Within PBEsol, the (001) surface of Ag2Cd (space group Immm) (13.5 Å film) is found to have an E_vac − EF of 4.25 eV.
La at the Ca position in Li2Ca (space group #141) (1 out of 8) was studied in PBEsol+D3(BJ), where its density of states within about 0.4 eV of the Fermi energy equals 0.818 states/eV per atom.
A neutral vacancy on the Si sublattice (site 2 of 2) in SiCO4 (space group #3) (36-atom simulation cell) was studied in r²SCAN0, where its calculated widest gap in the density of states around EF equals 4.804 eV, its calculated HOMO-LUMO gap equals 4.425 eV, its total spin magnetic moment of the cell equals 4 μB and its largest local spin magnetic moment μ_spin equals 0.665 μB.
Within PBEsol, the (100) surface of TiHfO4 (space group #31) (film 3.9 angstroms in thickness) is found to have an IP of 7.63 eV.
Within r2SCAN, vanadium at the Ti position (next to 4 Mo, 6 Si and 2 Ti) in MoWTi2Si4 (space group #25) (1 out of 8) (remark: doubtful: it includes the strain energy of another functional's geometry) is found to have a substitution energy of 0.55 eV.
Within PBE, a (10-10) slab of Ta2C (around 8 angstroms thick, outermost tantalum swapped out for niobium) is found to have a density of states within about 0.2 eV of the Fermi energy of 0.786 states/eV per atom.
Within PBEsol, a 2D form of HfSeTe (remark: doubtful) is found to have an E_vac − EF of 4.87 eV.
The (100) surface of Ag2PAs2Br (space group #31) (film 7.4 angstroms in thickness) was studied in PBE (remark: doubtful: the cells may differ in a second way, such as a distortion that only some of them made, so their differences needn't come from the stated change), where its surface formation energy equals -0.06 J/m².
The (010) surface of Bi3SbSeTe5 (space group Cm) (8.6 Å film) was studied in PBE, where its calculated minimum vertical band gap equals 0.993 eV.
Be6TeSe5 (space group #8) was studied in GFN1-xTB (tight binding), where its bulk modulus K equals 87 GPa.
A (111) slab of Sr3Ca (around 14 angstroms thick, outermost calcium swapped out for lanthanum) was studied in PBE, where its average nearest-neighbor distance ⟨dNN⟩ equals 4.005 angstrom, its thickness d from the bottommost to the topmost atom equals 10.19 angstrom and its nearest-neighbour separation between a substitutional atom and the host film equals 3.918 angstrom.
CdTe was studied in PBEsol, where its atomic volume equals 34.3 Å³ per atom. In the lab, CdTe (F-43m) shows a volume of 34.01 Å³/atom (diffraction).
The (010) surface of HfTi2CN2 (space group #71) (film 8.8 angstroms in thickness) was studied in PET-MAD-S 1.6 (machine-learned potential), where its surface formation energy equals 1.52 J/m².
3R-NbSe2 was studied in optB86b-vdW, where its density of states within about 0.2 eV of the Fermi energy equals 0.867 states/eV per atom and its mean carrier speed at the Fermi energy equals 2.639 10⁵ m/s.
A neutral Zn-on-Cd antisite defect (next to 3 Se and 1 Te) in Zn3Cd2SeTe4 (space group #8) (30-atom simulation cell, with respect to the elemental phases) was studied in PBEsol (remark: doubtful), where its energy of formation equals -0.01 eV.
Mg3SeTe2 (space group C2/m) was studied in PBE, where its calculated widest gap in the density of states around EF equals 0.424 eV and its calculated HOMO-LUMO gap equals 0.424 eV.
The (010) surface of CuIrGe2 (space group #58) (film 13.1 angstroms in thickness) was studied in optB88-vdW, where its E_vac − EF equals 4.70 eV.
Neutral F in an interstitial position in trirutile Fe2TeO6 (36-atom simulation cell) was studied in HSE06 (remark: not the ground state), where its total spin magnetic moment of the cell equals 33 μB and its largest local spin magnetic moment μ_spin equals 4.089 μB.
Within MACE-MPA-0 (machine-learned potential), TaP (space group #187) is found to have an atomic volume of 15.4 Å³ per atom.
Within PBEsol, Co (space group Fm-3m) is found to have an atomic volume of 10.4 Å³ per atom. Experimentally, it has a volume of 11.13 Å³/atom (291 K, diffraction).
The (11-20) surface of ferroelectric LiTaO3 (space group R3c) (7.7 Å film) was studied in PBE0@PBE, where its IP equals 8.58 eV.
Within PBE0@PBE, neutral He in an interstitial position in ZrO2 (space group #62) (24-atom simulation cell) is found to have a calculated widest gap in the density of states around EF of 7.021 eV and a calculated HOMO-LUMO gap of 7.021 eV. As measured, undoped ZrO2 (phase not stated) has a band gap of 5.8 eV (indirect).
Within RPBE, a neutral P vacancy (site 5 of 6) in InAl5P6 (space group P3m1) (48-atom cell) (remark: doubtful: the moment doesn't fit the electron count, so bands are partly filled on this k-mesh) is found to have a total spin magnetic moment of the cell of 0.560 μB and a largest local spin magnetic moment μ_spin of 0.037 μB.
C substituting for P in TiPBr (space group P3m1) (1 in 9) was studied in r²SCAN+D3(BJ), where its cell length a equals 3.515 angstrom, its length of lattice vector c equals 5.982 angstrom, its average nearest-neighbor distance at the 3-coordinate dopant site equals 1.954 angstrom and its change in average atomic volume equals -2.274 %.